DFT results

With DFT (r2SCAN), we obtain for AlN [P42/mnm] (+3% uniaxial strain along [110]) an average lateral strain of -0.546 %.
With DFT (r2SCAN), we obtain for Ca2Se3 [I41md, #109] a softest optical mode frequency at q = 0 (negative if unstable) of -26.44 cm-1.
Calculations on ordered GeSe0.5Te0.5 [R3m, #160] (+3% uniaxial strain parallel to [1-100]) with DFT (LDA) yield a mean atomic volume of 25 Å3/atom.
Calculations on Pb3O4 [P21/c] with optB86b-vdW yield a computed VBM–CBM gap of 1.8 eV. Measurements on Pb3O4 (red lead, P42/mbc) find a band gap of 2.14 eV.
With DFT (PBEsol), we obtain for aluminum (Al) [P6/mmm, #191] a density of states within about 0.2 eV of the Fermi energy of 0.420 states/eV per atom and a mean Fermi speed of 14.55 10⁵ m/s.
Calculations on skippenite (Bi2Se2Te) [R-3m] with HSE06+D3(BJ) (remark: without LO-TO splitting) yield a maximum zone-center phonon frequency (no LO-TO splitting) of 181 cm-1. Experiment gives Bi2Se2Te (R-3m) a highest zone-centre phonon of 159 cm⁻¹ (rhombohedral tetradymite-type, 300 K, polarised micro-Raman).
Calculations on LaSc2In3N6 [P3m1, #156] with PET-OMat-S (machine-learned potential) yield a Voigt–Reuss–Hill shear modulus of 82.85 GPa, a Young's modulus E in the Hill approximation of 210.2 GPa, an elastic tensor component C11 of 279.3 GPa, an elastic tensor component C12 of 93.38 GPa, an elastic tensor component C13 of 79.08 GPa and an elastic tensor component C33 of 302.7 GPa.
With hybrid DFT (HSE06), we obtain for MgScCuZn [F-43m] (remark: without LO-TO splitting) a maximum zone-center phonon frequency (no LO-TO splitting) of 258 cm-1.
Calculations on Mg2RuH6 [Fm-3m, #225] with PBEsol+DMFT yield a largest local d moment surviving at long times in the paramagnet of 0.021 Bohr magnetons and a largest unscreened (instantaneous) d-shell local moment of 1.200 Bohr magnetons.
Calculations on InAl5N6 [P3m1, #156] with DFT (PBEsol) (remark: without LO-TO splitting) yield a maximum zone-center phonon frequency (no LO-TO splitting) of 838 cm-1.
With DFT (PBEsol), we obtain for ordered AuIn0.75Ga0.25O2 [P-3m1, #164] a softest optical mode frequency at q = 0 (negative if unstable) of 19.28 cm-1.
Calculations on TaS2 [P-3m1] (on the lattice of TaSe2) with HSE06+D3(BJ) yield a softest optical mode frequency at q = 0 (negative if unstable) of 218.8 cm-1.
With DFT (PBEsol), we obtain for NbW3 [Immm] a compression modulus of 286 GPa.
Calculations on HfTe [P-6m2, #187] with RPA@r2SCAN yield a ΔE_f of -0.8 eV/atom.
Calculations on Mg3Zn3HfO8 [C2/m] with r2SCAN+D3(BJ) yield an electron band mass of 0.30 m_0.
With PET-OMat-S (machine-learned potential), we obtain for TiIr [Pnma, #62] a Voigt–Reuss–Hill shear modulus of 59.09 GPa, a Young's modulus E in the Hill approximation of 160.3 GPa, a Voigt-Reuss-Hill Poisson ratio ν_VRH of 0.357, a longitudinal wave velocity of the polycrystalline aggregate of 4.526 km/s, a polycrystalline transverse sound velocity of 2.137 km/s and a Debye temperature from elastic wave velocities of 287.7 K.
Calculations on chalcopyrite beryllium silicon nitride [I-42d, #122] with PBEsol on HSE06 bands with spin–orbit coupling (remark: doubtful) yield a c-axis electron mobility at 300 K of 787.8 cm²/(V s).
With SevenNet-l3i5 (machine-learned potential), we obtain for VNbCN [I41md] a ΔE_f of -0.7 eV/atom.
Calculations on CsZnInBr5Cl [P1, #1] with hybrid DFT (HSE06) yield a mean atomic volume of 37 Å3/atom.
With DFT (PBEsol), we obtain for GaSi2Ge [R3m, #160] a compression modulus of 78 GPa.
With r2SCAN+rVV10, we obtain for NiAuCu2Sn8 [I4/mmm, #139] a mean atomic volume of 22 Å3/atom.
Calculations on TaAu3 [P-6m2, #187] with EAM (force field) yield a mean atomic volume of 18 Å3/atom.
Calculations on cesium hydrosulfide (CsHS) [P21/m, #11] with DFT (LDA) yield a computed VBM–CBM gap of 2.8 eV.
Calculations on ScIrCoAl [I-4m2, #119] with vdW-DF3-opt1 yield a computed VBM–CBM gap of 0.0 eV.